crystal & symmetry & functional & remark & result & measured \\
\hline
cubic BaSnO3 & Pm-3m & BLYP & - & cell volume per atom 15.1 Å^3/atom & volume 13.87 Å³/atom (diffraction) \\
rock-salt NbC & Fm-3m & RPBE & the same as its TO mode, since it is a metal in this method & ω_LO(Γ) 505 cm-1 & - \\
β-FeB & Pnma & PBE+D3 & - & formation energy per atom -0.43 eV atom⁻¹ & formation enthalpy -71.13 kJ/mol (298 K) \\
scheelite-type barium molybdate(VI) & I4_1/a & DFT (PBE) & without LO-TO splitting & top zone-centre optical mode 876 cm-1 & highest zone-centre phonon 892 cm⁻¹ (spontaneous Raman) \\